First-principles data

Q: What does DFT-HSE06 give for GaAl2N3 (P63mc) (at 4 gigapascals)?
A: The calculated E_gap is 4.74 eV.
In the lab, GaAl2N3 (alloy, P63mc) shows a band gap of 4.87 eV (film, optical transmittance and reflectance).

Task: estimate the PBEsol+DMFT result for TiSn (Pnma).
Answer: largest local d moment surviving at long times in the paramagnet 0.131 μB, maximum short-time (τ = 0) d-shell moment 1.696 μB and quasiparticle mass enhancement 1/Z 1.224

Q: What does SevenNet-0 (machine-learned potential) give for Pb3Se4 (Pbam)?
A: The formation energy is -0.35 eV atom⁻¹.

Task: estimate the DFT-r2SCAN result for Ta2W2Mo (I4mm) (+3% [100] uniaxial strain).
Answer: calculated E_gap 0.00 eV